First-principles data

We ran PBEsol+DMFT on RbMoSeO6 (P312) and found that its maximum PM-phase persistent d-shell moment is 0.219 μB, its largest unscreened (instantaneous) d-shell local moment is 1.583 μB and its mass enhancement m*/m is 1.238. We ran GGA-PBEsol on TaMo2Pt (Ama2) (remark: without LO-TO splitting) and found that its ω_max(Γ) is 282 cm-1. When BaSrCa2P2O (I4mm) is calculated with HSE, the lowest optical phonon frequency at Γ (imaginary shown as negative) is 82.39 cm-1. We ran HSE on anatase-type ZrO2 (I41/amd) and found that its V/N is 14 Å3/atom. In the lab, ZrO2 (P21/c) shows a volume of 11.73 Å³/atom (298 K, diffraction).